{"compound": "Cu3Tl2Sn", "space_group": "P6/mmm", "method": "DFT (r2SCAN)", "mean atomic volume [Å³/atom]": 19.9}
{"compound": "MgAl2SnN4", "space_group": "I-4", "method": "DFT (r2SCAN)", "mean atomic volume [Å³/atom]": 12.0}
{"compound": "Ti3VC3N", "space_group": "Pmmm", "method": "DFT (r2SCAN)", "mean atomic volume [Å³/atom]": 9.6}
{"compound": "Cu4ZnGa2GeS8", "space_group": "P-42m", "method": "r2SCAN+rVV10", "mean atomic volume [Å³/atom]": 18.3}
{"compound": "La4Zn3O9", "space_group": "Pnma", "method": "DFT (r2SCAN)", "mean atomic volume [Å³/atom]": 13.9}
{"compound": "Ta3Co2Au3", "space_group": "P4/mmm", "method": "DFT (r2SCAN)", "mean atomic volume [Å³/atom]": 15.9}
{"compound": "CaPbO2", "space_group": "C2/c", "method": "DFT (r2SCAN)", "mean atomic volume [Å³/atom]": 16.1}
{"compound": "LiInTe", "space_group": "R-3m", "method": "r2SCAN+rVV10", "mean atomic volume [Å³/atom]": 27.4}
{"compound": "CaIr2Al2", "space_group": "I4/mmm", "method": "DFT (r2SCAN)", "mean atomic volume [Å³/atom]": 18.1}
{"compound": "K2AgBi", "space_group": "Cmcm", "method": "r2SCAN+rVV10", "mean atomic volume [Å³/atom]": 34.7, "measured": "K2AgBi (C2221): volume 35.01 Å³/atom (diffraction)"}
{"compound": "Sc4In2N3", "space_group": "P-3m1", "method": "DFT (r2SCAN)", "mean atomic volume [Å³/atom]": 15.3}
{"compound": "Mg4Ta6Mo6Zn2C9", "space_group": "C2/m", "method": "r2SCAN-L", "mean atomic volume [Å³/atom]": 13.6}
{"compound": "calcium acetylide", "space_group": "P6_3/mmc", "method": "HSE06+D3", "mean atomic volume [Å³/atom]": 18.7, "measured": "CaC2 (P-1): volume 16.32 Å³/atom (diffraction)"}
{"compound": "V17S32", "space_group": "P1", "method": "DFT (r2SCAN)", "mean atomic volume [Å³/atom]": 18.2}
{"compound": "Ti4W6O25", "space_group": "Cmcm", "method": "DFT (r2SCAN)", "mean atomic volume [Å³/atom]": 17.1}
{"compound": "CuAlSi2P4", "space_group": "Pmn2_1", "method": "DFT (r2SCAN)", "mean atomic volume [Å³/atom]": 18.5}
{"compound": "La3Cu3Sb4", "space_group": "R-3m", "method": "r2SCAN+rVV10", "mean atomic volume [Å³/atom]": 25.7}
{"compound": "Li2ZnSnS4", "space_group": "C2/m", "method": "r2SCAN+rVV10", "mean atomic volume [Å³/atom]": 21.8}
{"compound": "PdPtAs4", "space_group": "P2_1/c", "method": "r2SCAN+rVV10", "mean atomic volume [Å³/atom]": 18.0}
{"compound": "chalcopyrite magnesium silicon arsenide", "method": "DFT (r2SCAN)", "mean atomic volume [Å³/atom]": 23.4}
{"compound": "Li2HgSnTe4", "space_group": "I-4", "method": "DFT (r2SCAN)", "mean atomic volume [Å³/atom]": 33.4}
{"compound": "BaTiN2", "space_group": "Pbca", "method": "r2SCAN+rVV10", "mean atomic volume [Å³/atom]": 17.7}
{"compound": "Mg6Pd5HfBr36", "space_group": "P321", "method": "DFT (r2SCAN)", "mean atomic volume [Å³/atom]": 29.8}
{"compound": "Cs3Ca2F7", "space_group": "I4/mmm", "method": "DFT (r2SCAN)", "mean atomic volume [Å³/atom]": 20.2}
{"compound": "LuPuO4", "space_group": "Fddd", "method": "DFT (r2SCAN)", "mean atomic volume [Å³/atom]": 12.2}
{"compound": "Ge2B2O5", "space_group": "C2/c", "method": "hybrid DFT (HSE06)", "mean atomic volume [Å³/atom]": 17.7}
{"compound": "Sm3BeAlO7", "space_group": "P6_3", "method": "DFT (r2SCAN)", "mean atomic volume [Å³/atom]": 12.7}
{"compound": "BiMg4Al5Te10", "space_group": "P1", "method": "r2SCAN+rVV10", "mean atomic volume [Å³/atom]": 32.3}
{"compound": "Ti3Re23Si3", "space_group": "Cm", "method": "DFT (r2SCAN)", "mean atomic volume [Å³/atom]": 14.7}
{"compound": "Ti23N30", "space_group": "C2/m", "method": "DFT (r2SCAN)", "mean atomic volume [Å³/atom]": 10.5}
{"compound": "FeTiN2", "space_group": "R3m", "method": "DFT (r2SCAN)", "mean atomic volume [Å³/atom]": 9.5}
{"compound": "tantalum monosulfide", "space_group": "P-6m2", "method": "DFT (r2SCAN)", "mean atomic volume [Å³/atom]": 15.3}